We ran r2SCAN+U on Co2Cs2O5 (space group Cmc2_1) and found that its volume is 19.6 Å³/atom. When Al2Rh2V (space group P4mm) is calculated with r²SCAN, the volume is 13.3 Å³/atom. When Ni7O8 (space group Cmmm) is calculated with r2SCAN+U, the volume is 9.5 Å³/atom. When Cr2S3 (space group Fddd) is calculated with GGA-PBE, the volume is 17.5 Å³/atom. When Tl4HgSmLi4 (space group P4/m) is calculated with r²SCAN, the volume is 22.0 Å³/atom. We ran GGA-PBE on NaSr2InSn2 (space group Pmc21) (no spin) and found that its volume is 31.8 Å³/atom. We ran r2SCAN+U on Cr3TiV2O12 (space group Cm) and found that its volume is 9.9 Å³/atom. When SnNiAs (space group Pmn2_1) is calculated with r²SCAN, the volume is 18.3 Å³/atom. We ran GGA-PBE on CrNiCsBr6 (space group F-43m) and found that its volume is 30.6 Å³/atom. We ran r2SCANh on BeLiB3N4 (space group C2) and found that its volume is 9.7 Å³/atom. We ran HSE06+D3 on As2O3 (space group I-43d) and found that its volume is 15.8 Å³/atom. In the lab, As2O3 (P21/c) shows a volume of 16.25 Å³/atom (100 K, diffraction). When Pt3La (space group Pm-3m) is calculated with r²SCAN, the volume is 18.7 Å³/atom. When it is measured, the volume is 16.91 Å³/atom (diffraction). When hexagonal MnTe is calculated with GGA-PBE, the volume is 23.5 Å³/atom. Experimentally, it has a volume of 25.70 Å³/atom (300 K, diffraction). We ran r2SCAN+rVV10 on Tl2MnO4 (space group P-3m1) and found that its volume is 15.8 Å³/atom. We ran r2SCAN+U on Ag5CrCl8 (space group Cmmm) and found that its volume is 23.6 Å³/atom. We ran r2SCAN+rVV10 on Sr2ZrCl8 (space group P21/c) and found that its volume is 28.0 Å³/atom. When PtLiAsS2 (space group Cmc2_1) is calculated with GGA-PBE, the volume is 18.7 Å³/atom. When VTl2Br4F2 (space group I4/mmm) is calculated with r2SCAN+rVV10, the volume is 26.0 Å³/atom. When CuRh2Si (space group P4/mmm) is calculated with r²SCAN, the volume is 12.6 Å³/atom. We ran HSE on CaCdC2O6 (space group P-6) and found that its volume is 12.3 Å³/atom. When GaCu2Y2Ge (space group P-6m2) is calculated with r²SCAN, the volume is 19.1 Å³/atom. When Al6Cu2OsNi (space group P3m1) is calculated with r²SCAN, the volume is 14.7 Å³/atom. We ran r2SCAN+rVV10 on InCs2AsCl6 (space group Fm-3m) and found that its volume is 30.9 Å³/atom. We ran r²SCAN on HgSb (space group Pbca) and found that its volume is 30.4 Å³/atom.